Q: What does PBEsol give for TaAlO4 (space group C2/c, monoclinic)?
A: The atomic volume is 9 Å³ per atom.
Measurements on TaAlO4 (C2/m) find a volume of 11.73 Å³/atom (diffraction).

Q: What does PBEsol give for Zr2N2O (space group I4/mmm, tetragonal) (remark: doubtful)?
A: The atomic volume is 17 Å³ per atom.

Task: estimate the PBEsol result for InScYN3 (space group Imm2, orthorhombic).
Answer: atomic volume 13 Å³ per atom

Q: What does PBE give for VTi2Hf2N5 (space group I4/mmm, tetragonal)?
A: The density of states N(E) averaged over approximately EF ± 0.2 eV is 0.510 states/eV per atom.

Q: What does PBEsol give for Ga3InO6 (space group Cm)?
A: The atomic volume is 11 Å³ per atom.

Task: estimate the r2SCAN result for HfMoN2 (space group P-3m1) (+2.25% uniaxial strain along [1-100]).
Answer: calculated band gap 0.0 eV

Task: estimate the rVV10 result for HfC (space group P3m1).
Answer: density of states N(E) averaged over approximately EF ± 0.2 eV 0.361 states/eV per atom

Task: estimate the PBEsol result for Ni2GeO4 (space group Fd-3m) (+1.6% biaxial strain in the (001) plane).
Answer: hole effective mass mh* harmonically averaged over directions 1.587 m_0, largest local spin magnetic moment μ_spin 1.540 μ_B, elastic strain energy 4.323 meV atom⁻¹ and average of the two in-plane principal stresses (tension taken as positive) 4.471 GPa
Experimentally, unstrained Ni2GeO4 (cubic, Fd-3m) has an ordered moment of 2.2 μB (for Ni, 4.2 K).

Task: estimate the LDA result for NaI (space group Fm-3m, cubic).
Answer: conduction-band effective mass 0.24 m_0

Task: estimate the MACE-MPA-0 (machine-learned potential) result for AlCuRbN2 (space group P-4m2, tetragonal) ((001) in-plane biaxial strain of -0.5%).
Answer: atomic volume 17 Å³ per atom

Q: What does optB88-vdW give for oldhamite (CaS) ((001) in-plane biaxial strain of +1.5%)?
A: The calculated band gap is 2.4 eV.
In experiments on unstrained CaS (NaCl structure, Fm-3m), the band gap is 4.43 eV (2 K, indirect, X-Gamma).

Task: estimate the LDA result for ReNiP (space group P-62m) (on the lattice of MnNiP).
Answer: density of states N(E) averaged over approximately EF ± 0.2 eV 0.428 states/eV per atom

Q: What does HSE06 give for a sheet of ZrSnSe4 (remark: doubtful: this k-mesh is coarse for a metal)?
A: The work function is 6.1 eV.

Task: estimate the PBE+D3(BJ) result for Bi5SbS6 (space group P3m1, trigonal).
Answer: D_calc 7.163 g/cm3, mean nearest-neighbor separation 2.814 angstrom, unit cell dimension a 4.072 angstrom, cell parameter along the c axis 21.94 angstrom and mean distance between the S site and its first-shell neighbors 2.842 angstrom

Q: What does PBE give for antifluorite SnK2Cl6?
A: The conduction-band effective mass is 0.52 m_0.

Q: What does LDA give for rock-salt AgCl (space group Fm-3m, cubic) ((001) in-plane biaxial strain of +2%) (remark: without LO-TO splitting)?
A: The top zone-centre optical mode is 164 cm⁻¹.
Experimentally, unstrained AgCl (Fm-3m) has a highest zone-centre phonon of 105 cm⁻¹ (290 K, far-infrared reflection).